First-principles data

KNdTe2 in R-3m; MACE-MPA-0 (machine-learned potential); cell volume per atom 38.5 Å³/atom [measured: volume 36.97 Å³/atom (diffraction)]
monoclinic HgBaOSe in Pm, #6; PBE+D3(BJ) (remark: doubtful: it includes the strain energy of another functional's geometry); ΔE_f -1.31 eV atom⁻¹
tetragonal Pd2SrAs2 in P4/nmm, #129; DFT-PBEsol; cell volume per atom 19.5 Å³/atom
trigonal Hg6SSe2Te3 in P3m1, #156, +5.4% shear strain between [0001] and [1-100]; DFT-PBEsol; E_strain 3.495 meV per atom; shear stress 0.663 GPa